{"compound": "PrSbTe", "space_group": "P4/nmm", "method": "r2SCAN+rVV10, at 300 K with vibrations", "volume at 300 K with vibrations by r2SCAN [Å³ per atom]": 30.59}
{"compound": "orthorhombic Ra2Pd2Ag", "space_group": "Immm", "method": "PBEsol with the coupling to phonons", "Sommerfeld coefficient γ [mJ/(mol K²)]": 6.57}
{"compound": "rhombohedral Pd2AsI2", "space_group": "R3m", "method": "PBE", "volume [Å³/atom]": 27}
{"compound": "Cs2NaInCl6", "space_group": "Fm-3m", "method": "HSE06", "computed least direct gap [eV]": 4.57, "experiment": "optical gap 4.9 eV (powder, UV-vis absorption)"}
{"compound": "hexagonal K2W4O13", "space_group": "P6", "method": "r2SCAN", "density [g/cm³]": 6.16, "energy above competing phases [meV/atom]": -4, "cohesive energy [eV/atom]": 6.08}
{"compound": "cubic NiPdBe2", "space_group": "Fm-3m", "method": "r2SCAN", "resistivity at 300 K of a square wire 8 nm wide in r2SCAN [μΩ cm]": 23.7}
{"compound": "tetragonal RbSrBi", "space_group": "P4/nmm", "system": "temperature: 300", "method": "Boltzmann equation in PET-MAD, on a structure that the potential relaxed and DFT didn't", "share of the lattice thermal conductivity that is tunnelling between modes at 300 K by the Boltzmann equation in a learned potential [%]": 7, "share of the heat-carrying phonons' scattering that is by four-phonon collisions at 300 K by the Boltzmann equation in a learned potential [%]": 14, "free path beyond which half of the heat is carried at 300 K by the Boltzmann equation in a learned potential [nm]": 5.2}
{"compound": "InMoS2", "space_group": "P-6m2", "method": "r2SCAN+rVV10", "density [g/cm³]": 5.79, "energy above competing phases [meV/atom]": 68, "cohesive energy [eV/atom]": 4.38, "states at Fermi level [per eV per atom]": 0.36}